Simulation summary

At the SCAN+rVV10 level, a (0001) slab of Ni₃Fe (P6₃/mmc) (4.0 Å thick layer) (remark: doubtful: it includes the strain energy of another functional's geometry) shows a specific surface energy of 2.43 J m-2.
According to HSEsol, Co substituting for Si (site 1 of 3) in open-framework Si (Si24) (Cmcm) (1 in 60) has a calculated largest gap near E_F of 0.520 eV, a calculated E_gap (HOMO-LUMO) of 0.520 eV, a total magnetic moment per cell of 1 Bohr magnetons and a highest spin moment of any atom of 1.583 Bohr magnetons. When undoped Si (Cmcm) is measured, the band gap is 1.29 eV (powder, optical absorption edge).
At the PBEsol level, a (110) slab of Al₂NP (Pmc2₁) (15.1 Å thick layer) shows a CBM depth below vacuum of 3.91 eV.
According to PBEsol, Sc₃UCu₈Si₈ (I4mm) has a density of states within about 0.4 eV of the Fermi energy of 0.607 states/eV per atom, an electron spin polarization in an energy window around E_F of 43.04 %, a highest spin moment of any atom of 1.648 Bohr magnetons and an E_mix (ref. UCu₂Si₂ and ScCu₂Si₂, both P4/nmm) of 8.470 meV/atom.
According to SOGGA, Mn2Fe2Co (Fmmm) has a calculated band gap of 0.00 eV.
According to rSCAN, a neutral missing Ga atom (VGa) (site 3 of 3) in ordered Ga₀.₃₇₅Al₀.₆₂₅P (R3m) (48-atom host supercell) (remark: doubtful: the moment doesn't fit the electron count, so bands are partly filled on this k-mesh) has a total magnetic moment per cell of 0.750 Bohr magnetons and a highest spin moment of any atom of 0.303 Bohr magnetons.
At the r²SCAN+D3(BJ)-ATM level, Mo3VSe7Te (Cm) shows a formation energy from the elements of -0.69 eV/atom.
At the vdW-DF2 level, Mg₂Pd₄In₃ (P3̄m1) shows a density of states within about 0.2 eV of the Fermi energy of 0.378 states/eV per atom.
According to PBEsol, Ti5Co4Pd (P4/mmm) has an a-axis lattice constant of 2.904 Å and a c of 15.65 Å.
According to r2SCAN, Nb₆Mo₂CoNi₃Cu₄ (Fmm2) has a ρ of 8.905 g/cm3, an average nearest-neighbor distance of 2.579 Å, an a-axis lattice constant of 9.028 Å, a unit cell dimension b of 9.064 Å, a c of 11.29 Å and an average distance from Co to its 14 nearest neighbors of 2.808 Å.
According to PET-OMat-S (machine-learned potential), Ti2Co2Pd (P4/mbm) (remark: without LO-TO splitting) has a highest phonon wavenumber at q = 0 (without LO–TO splitting) of 276 1/cm.
At the rev-vdW-DF2 level, Ge replacing S (GeS) in α-tin monosulfide (sublattice concentration 1/16) shows a calculated largest gap near E_F of 0.355 eV and a calculated E_gap (HOMO-LUMO) of 0.000 eV. As measured, undoped SnS (alpha-SnS, orthorhombic Pnma) has a band gap of 1.05 eV.
At the PBEsol level, a (100) slab of Sr₂TiPtO₆ (I4/m) (11.0 Å thick layer) shows a CBM depth below vacuum of 4.91 eV.
According to vdW-DF2, Sc₂Ge₃S₃Te₃ (R3m) has a density of states within about 0.4 eV of the Fermi energy of 0.351 states/eV per atom.
At the PET-MAD-S 1.6 (machine-learned potential) level, Zr₃TiV₆Ir₂ (R3m) shows a volume of 16.3 Å3/atom.
According to HISS, Mg replacing Li (MgLi) (site 1 of 3) in Li₃NpO₄ (Fmmm) (sublattice concentration 1/12) has a calculated largest gap near E_F of 1.579 eV, a calculated E_gap (HOMO-LUMO) of 1.579 eV, a total magnetic moment per cell of 9 Bohr magnetons and a highest spin moment of any atom of 2.346 Bohr magnetons.
At the r2SCAN level, a neutral Li interstitial in GeSi11 (C222) (24-atom cell) shows a maximum atomic displacement in the host lattice of 0.074 Å.
According to r2SCAN, neutral Xe in an interstitial position (Xeᵢ) in Sr₄SbP₂ (I4̄2d) (relative to the pure elements, supercell of 28 atoms) (remark: doubtful: a reported test of magnetic order or of stability may not show what is said of it) has an energy of formation of 0.86 eV.
At the PBEsol level, BaSeAs₂O₈ (C2/m) shows a B_0 of 53 GPa.
At the GW (G₀W₀@r²SCAN) level, BaLa₂O₄ (Fd3̄m) shows a calculated largest gap near E_F of 4.752 eV and a calculated E_gap (HOMO-LUMO) of 4.752 eV.
At the r²SCAN+SOC level, Br replacing Te (BrTe) (site 1 of 2) in Sc₄AsTe₃ (I4/mmm) (sublattice concentration 1/12) shows a density of states within about 0.4 eV of the Fermi energy of 0.620 states/eV per atom.
At the SCAN level, a neutral missing Mn atom (VMn) (site 1 of 2) in NbMn₂ Laves phase (36-atom host supercell) shows a density of states within about 0.4 eV of the Fermi energy of 1.301 states/eV per atom.
At the r2SCAN level, Pb₅CdS₆ (C2/m) shows an a-axis lattice constant of 7.242 Å, a unit cell dimension b of 12.45 Å, a c of 7.242 Å, a ρ of 7.237 g/cm3, an average nearest-neighbor distance of 2.836 Å and an interaxial angle β in the conventional cell of 109.6 degrees.
At the rev-vdW-DF2 level, a freestanding sheet of InSbGeTe₄ (R3m) (2L) (remark: doubtful) shows a CBM depth below vacuum of 5.34 eV.
At the HSE06 level, a (112̄0) slab of LaScO₃ (lanthanum scandate) (P6̄m2) (8.9 Å thick layer) shows an average nearest-neighbor distance of 2.111 Å, a film thickness measured between the outermost atomic centers of 8.549 Å and a smallest interatomic separation of 1.895 Å.
At the PBEsol level, BaAu₃Tl₃ (Pmmn) shows a density of states within about 0.4 eV of the Fermi energy of 0.406 states/eV per atom and a highest Gamma-point phonon wavenumber of the calculated cell of 118.6 1/cm.
According to r2SCAN, the (100) surface of Ga5Al7 (C2/m) (6.6 Å film) (remark: doubtful) has a density of states within about 0.2 eV of the Fermi energy of 0.448 states/eV per atom.
According to GW (G₀W₀@PBEsol), a (110)-oriented film of MgF₂ (magnesium fluoride) (~10 Å thick) (remark: doubtful) has a calculated band gap of 10.80 eV.
According to MGGAC, RbNaSe (P4/nmm) has a calculated band gap of 3.34 eV.
At the HSE06 level, a (010) slab of Cd₂Hg₃S₃Se₂ (Imm2) (4.2 Å thick layer) shows an average nearest-neighbor distance of 2.492 Å, a film thickness measured between the outermost atomic centers of 3.050 Å and a smallest interatomic separation of 2.461 Å.
According to r2SCAN, Li₂CdSiTeSe₃ (Cm) has a B_0 of 36 GPa.
According to r2SCAN, a (100) slab of AlZrTaO₆ (P4₂nm) (7.0 Å thick layer) has a specific surface energy of 1.39 J m-2.